Task: estimate the r²SCAN result for ordered CdS0.5Se0.375Te0.125 [P3m1].
Answer: formation energy -0.73 eV/atom

Task: estimate the PBE result for Mg2GeO4 (magnesium orthogermanate) [P-3m1] (under uniaxial strain of +0.8% in the [11-20] direction).
Answer: volume 11.4 Å³/atom
When unstrained Mg2GeO4 (Fd-3m) is measured, the volume is 10.01 Å³/atom (diffraction).

Q: What does SevenNet-0 (machine-learned potential) give for Ta2O5 [C2/m] (remark: doubtful: it relaxed to a cell whose proportions differ from the given one's by over 8%)?
A: The volume is 18.9 Å³/atom.
In the lab, Ta2O5 (Pmmm) shows a volume of 12.73 Å³/atom (diffraction).

Task: estimate the PBE result for ordered PbSe0.25Te0.75 [R-3m] (under uniaxial strain of -1.5% in the [11-20] direction).
Answer: lattice constant c 45.11 Å, density 7.948 g/cm³, mean distance to the nearest neighbour 3.209 Å, shortest distance from Pb to its first shell of neighbours 3.125 Å, longest distance from Pb to its first shell of neighbours 3.272 Å and mean transverse strain 0.473 %

Task: estimate the LDA result for ordered Cd0.5Zn0.5S [P3m1].
Answer: volume 21.4 Å³/atom

Q: What does PBEsol give for Ta5Ge3 [P63/mcm] (on the lattice of Ta5Si3) (remark: doubtful)?
A: The density of states within about 0.4 eV of the Fermi level is 0.612 states/eV per atom.

Task: estimate the RPBE result for CoPd [Pm-3m] (remark: doubtful: it includes the strain energy of another functional's geometry).
Answer: formation energy 0.17 eV/atom

Q: What does SevenNet-l3i5 (machine-learned potential) give for In2GeSiO7 [Cm]?
A: The bulk modulus is 132 GPa.